First-principles data

When SrSi [R-3m] is calculated with r2SCAN+D3(BJ), the V/N is 30.0 A^3/atom. When SrSi (Cmcm) is measured, the volume is 27.64 Å³/atom (diffraction).